Nb3Au2 (I4/mmm): theory against experiment

### Lattice constant a
| source | value | notes |
|---|---|---|
| GGA-PBEsol | 3.371 Å | calculated |
| r²SCAN | 3.401 Å | calculated |
| expt. | 3.38 Å | diffraction |

### Volume
| source | value | notes |
|---|---|---|
| GGA-PBEsol | 17.25 Å³/atom | calculated |
| PET-MAD-S 1.6 (machine-learned potential) | 17.79 Å³/atom | calculated |
| PET-OMat-S (machine-learned potential) | 18.03 Å³/atom | calculated |
| HSE | 17.53 Å³/atom | calculated |
| GGA-PBE | 17.93 Å³/atom | calculated |
| optB88-vdW | 18.03 Å³/atom | calculated |
| DFT-LDA | 17.08 Å³/atom | calculated |
| MACE-MPA-0 (machine-learned potential) | 17.9 Å³/atom | calculated |
| optB86b-vdW | 17.57 Å³/atom | calculated |
| r2SCAN+D3(BJ) | 17.4 Å³/atom | calculated |
| r2SCAN-L | 17.92 Å³/atom | calculated |
| SOGGA | 17.04 Å³/atom | calculated |
| r2SCAN+SOC | 17.63 Å³/atom | calculated |
| r²SCAN | 17.69 Å³/atom | calculated |
| expt. | 17.34 Å³/atom | diffraction |

### Lattice constant c
| source | value | notes |
|---|---|---|
| GGA-PBEsol | 15.15 Å | calculated |
| r²SCAN | 15.29 Å | calculated |
| expt. | 15.18 Å | diffraction |